DFT results

AgNi2SbTe4 (#121)
functional: SevenNet-l3i5 (machine-learned potential)
wavenumber of the lowest-lying optical phonon at the Brillouin zone centre (negative if imaginary): 27.51 1/cm

Zr2Pt3 (#71), on the lattice of Nb2Pt3
functional: r²SCAN
electronic density of states near the Fermi level (within about 0.2 eV): 0.704 states/eV per atom

NdS3 (#63), at 1 GPa
functional: rev-vdW-DF2
magnetic moment per atom: 0.72 Bohr magnetons per atom

Fe4GaAlN2 (#187)
functional: PET-OMat-S (machine-learned potential)
C44: 70.28 GPa
ν_H: 0.323
longitudinal sound velocity v_l (polycrystalline): 5.758 km s⁻¹
shear sound speed (polycrystalline): 2.945 km s⁻¹
Debye characteristic temperature from elastic data: 447.0 K

CSe2 (#205)
functional: optB88-vdW
formation energy per atom: 0.69 eV atom⁻¹

WSiSe (#129)
functional: HSEsol
computed electronic band gap: 0.00 eV

NaS2TaO7 (#63)
functional: GW (G0W0@PBE)
computed electronic band gap: 4.76 eV

BaTiP2 (R-3m), on the lattice of BaHfP2
functional: r²SCAN
mean nearest-neighbor separation: 2.790 Å
Ti-site bond length averaged over the 6 nearest neighbours: 2.638 Å

CdClI (#12)
functional: r²SCAN+D3(BJ)
atomic volume: 30.5 A^3/atom

Y2TaNbO8 (#3)
functional: r²SCAN
Y-site bond length averaged over the 6 nearest neighbours: 2.327 Å

NbCo4Pt (#216)
functional: r²SCAN
remark: doubtful
formation energy per atom: -0.23 eV atom⁻¹

IrMn (#123), +1.5% biaxial strain in the (001) plane, other dimensions held
functional: LDA
electronic density of states near the Fermi level (within about 0.4 eV): 1.006 states/eV per atom
largest local magnetic moment (spin contribution): 1.763 Bohr magnetons
magneto-crystalline anisotropy energy per atom (positive values indicate an easy axis): 0.366 meV/atom
uniaxial magnetocrystalline anisotropy constant K_u (positive for easy axis): 4.647 MJ/m³
μ_orb of the most magnetic element: 0.048 Bohr magnetons
strain energy per atom: 11.57 meV/atom

IrIn2BiO8 (#65), -1.6% biaxial strain in the (001) plane
functional: GGA-PBEsol
atomic volume: 12.5 A^3/atom

LaSm3N4 (#221), -2.4% uniaxial strain along [110]
functional: r²SCAN
atomic volume: 16.5 A^3/atom

RuZrVN2 (R3m), on the lattice of RuZrNbN2
functional: PBEsol+DMFT
maximum long-time d-shell magnetic moment in the paramagnetic phase: 1.558 Bohr magnetons
maximum equal-time d-shell moment: 2.312 Bohr magnetons
effective mass enhancement: 2.777

LaMnO3 (#12)
functional: GGA-PBEsol
remark: not the ground state
atomic volume: 11.7 A^3/atom
observed: LaMnO3 (Pnma): volume = 12.14 Å³/atom (diffraction)

CO2 (#136), at 2 GPa
functional: LDA
remark: without LO-TO splitting
ω_max(Γ): 2443 1/cm
observed: CO2 (alpha-CO2 (cubic), Pa-3): highest zone-centre phonon = 2344 cm⁻¹ (film, 65 K, infrared transmission spectroscopy)

RbKZnTe (F-43m)
functional: GGA-PBEsol
D_calc: 3.748 g cm⁻³
mean nearest-neighbor separation: 3.575 Å
a-axis length: 8.256 Å
Zn-site bond length averaged over the 8 nearest neighbours: 3.575 Å

MgTlAlTe4 (I-4)
functional: GGA-PBEsol
Debye characteristic temperature from elastic data: 166.4 K

CaVMnP2 (#119)
functional: GGA-PBEsol
remark: doubtful
atomic volume: 15.7 A^3/atom

Rh5Fe (P4/mmm), at 15 GPa
functional: rMS-RPBEl
remark: not the ground state
magnetic moment per atom: 0.41 Bohr magnetons per atom

Ga5N2Sb3 (#160)
functional: r²SCAN
computed electronic band gap: 0.00 eV

Cu3AgAl4O8 (R-3m)
functional: SevenNet-0 (machine-learned potential)
atomic volume: 10.5 A^3/atom

V2FePt5 (Cmmm)
functional: r²SCAN
remark: doubtful
electronic density of states near the Fermi level (within about 0.2 eV): 0.608 states/eV per atom
spin polarisation near the Fermi level: -40.50 %
largest local magnetic moment (spin contribution): 3.183 Bohr magnetons